Computed values

DFT-HSE06 run on monoclinic Zr2Lu2O7 in C2/m, monoclinic finished: theoretical minimum direct band gap = 5.94 eV
DFT-r2SCAN run on hexagonal Rh6CaGeP3 in P-6m2, hexagonal finished: rigidity modulus = 60 GPa, Young's modulus (Y) = 163 GPa
DFT-r2SCAN run on monoclinic CoCd31O16Te16 in C2, monoclinic finished: ρ = 6.43 g cm⁻³, ΔE vs. competing phases = 136 meV per atom, cohesion energy = 2.64 eV per atom
QSGW with the vertex run on CdZn3Se4 in P-43m finished: quasiparticle band gap from QSGW including vertex corrections = 2.67 eV, Eg^dir (QSGW + vertex) = 2.67 eV; vs experimental value: CdZn3Se4 (alloy, F-43m): band gap = 2.46 eV (film, 15 K, photoluminescence)